First-principles data

CsMn2FeSe4 in P2
functional: DFT-r2SCAN
theoretical electronic band gap: 0.99 eV

A15 Nb3Ge in Pm-3n, no. 223
functional: DFT-r2SCAN
theoretical electronic band gap: 0.00 eV
observed: band gap 0 eV (A15, a metal, no gap)

CdLiCsSe2 in I-4m2, no. 119
functional: DFT-r2SCAN
theoretical electronic band gap: 2.22 eV

Er2CsCl7 in C2, no. 5
functional: DFT-HSE06
remark: 4f levels left out
theoretical electronic band gap: 5.86 eV

VScAs2Te2 in Imm2, no. 44
functional: DFT-HSE06
theoretical electronic band gap: 0.00 eV

Zr2OsPtSb2 in Pmn21
functional: DFT-HSE06
theoretical electronic band gap: 1.65 eV

PdNa2H6 in P42/mnm, no. 136
functional: DFT-HSE06
theoretical electronic band gap: 3.77 eV

AuLaBaTe3 in Cmcm, no. 63
functional: r²SCAN+rVV10
theoretical electronic band gap: 1.11 eV

In2Ca3As4 in Pnnm, no. 58
functional: DFT-HSE06
theoretical electronic band gap: 0.86 eV

VRb2F6 in I4/mmm, no. 139
functional: r²SCAN+U
theoretical electronic band gap: 1.43 eV

NbCrO4 in I41md, no. 109
functional: r²SCAN+rVV10
theoretical electronic band gap: 1.84 eV
observed: NbCrO4 (alloy, P42/mnm): band gap 2.39 eV (UV-vis diffuse reflectance)

ThLi2N2 in P-3m1, no. 164
functional: DFT-HSE06
theoretical electronic band gap: 3.28 eV